Calculated properties

We ran r2SCAN+rVV10 on Ag2InBSe4 (space group I-4) and found that its heat of formation is -0.3 eV per atom.
When ScNbN2 (space group R-3m) is calculated with r2SCAN meta-GGA, the heat of formation is -1.7 eV per atom.
When BaCo5As3 (space group Cmcm) is calculated with r2SCAN meta-GGA, the heat of formation is -0.3 eV per atom.
When VAl3 (I4/mmm) is measured, the formation enthalpy is -111 kJ/mol (at 298 K, by calorimetry). When D022 VAl3 is calculated with r2SCAN meta-GGA, the heat of formation is -0.3 eV per atom.
Measurements on Li2O2 (P63/mmc) find a formation enthalpy of -634.3 kJ/mol (298 K). When hexagonal Li2O2 (space group P63/mmc) is calculated with HSE06 hybrid DFT, the heat of formation is -1.4 eV per atom.
When Fe6Ge5 (space group C2/m) is calculated with r2SCAN meta-GGA, the heat of formation is 0.0 eV per atom.
When Mn6Co5Ga (space group P3m1) is calculated with r2SCAN meta-GGA, the heat of formation is -0.2 eV per atom.
When BaSrAlSbO6 (space group F-43m) is calculated with r2SCAN meta-GGA, the heat of formation is -2.7 eV per atom.
In the lab, NaCaPO4 (beta, orthorhombic low-temperature phase, Pna21) shows a formation enthalpy of -2018 kJ/mol (powder, 298.15 K, acid-solution calorimetry in 5 N HCl). When NaCaPO4 (space group Cmcm) is calculated with r2SCAN meta-GGA, the heat of formation is -2.9 eV per atom.
We ran GGA-PBEsol on TiV5 (space group P-1) and found that its heat of formation is 0.0 eV per atom.
We ran r2SCAN meta-GGA on MnCo2Ga4 (space group R-3m) and found that its heat of formation is -0.2 eV per atom.
When gamma-Nb4N3 (space group I4/mmm) is calculated with GGA-PBEsol, the heat of formation is -1.2 eV per atom.
When Bi2GeTe4 (R-3m) is measured, the formation enthalpy is -0.169 eV/atom. We ran r2SCAN+rVV10 on Bi2GeTe4 (space group R-3m) and found that its heat of formation is -0.2 eV per atom.
When Li6Zr2O7 (space group C2/c) is calculated with HSE06 hybrid DFT, the heat of formation is -2.7 eV per atom.
When Y3Sc2Sb3 (space group P6_3/mcm) is calculated with r2SCAN meta-GGA, the heat of formation is -1.1 eV per atom.
We ran r2SCAN meta-GGA on BaNb7O9 (space group P4/mmm) and found that its heat of formation is -2.5 eV per atom.
We ran r2SCAN meta-GGA on α-NaSbS2 and found that its heat of formation is -0.8 eV per atom.
We ran r2SCAN+rVV10 on Y2O2Te (space group I4/mmm) and found that its heat of formation is -3.3 eV per atom.
When Cu6I5Br (space group Cm) is calculated with r2SCAN+rVV10, the heat of formation is -0.2 eV per atom.
When Ni3In2S2 (space group R-3m) is calculated with r2SCAN meta-GGA, the heat of formation is -0.5 eV per atom.
When MgGeAs2 (space group I-42d) is calculated with r2SCAN meta-GGA, the heat of formation is -0.4 eV per atom.
When MgAgAs-type PrPtBi is calculated with r2SCAN meta-GGA, the heat of formation is -1.1 eV per atom.
When MgZr2O5 (space group Cmcm) is calculated with r2SCAN meta-GGA, the heat of formation is -3.5 eV per atom.
We ran r2SCAN meta-GGA on FeIr7 (space group Fm-3m) and found that its heat of formation is -0.1 eV per atom.
When Li4Fe3GaO8 (space group R-3m) is calculated with HSE06 hybrid DFT, the heat of formation is -1.9 eV per atom.
When CsLuCdTe3 (space group Cmcm) is calculated with r2SCAN+rVV10, the heat of formation is -1.2 eV per atom.
When Ba2SrWO6 (space group C2/m) is calculated with r2SCAN meta-GGA, the heat of formation is -3.0 eV per atom.
When BiBO3 (space group P2_1/c) is calculated with r2SCAN meta-GGA, the heat of formation is -2.0 eV per atom.
When VPd15Sn4 (space group P4/mmm) is calculated with r2SCAN meta-GGA, the heat of formation is -0.5 eV per atom.
We ran r2SCAN meta-GGA on MgZr6O12 (space group R-3) and found that its heat of formation is -3.5 eV per atom.
We ran r2SCAN meta-GGA on Ni7Si (space group Fm-3m) and found that its heat of formation is -0.2 eV per atom.
We ran r2SCAN meta-GGA on Cs2AgAlF6 (space group R-3m) and found that its heat of formation is -3.1 eV per atom.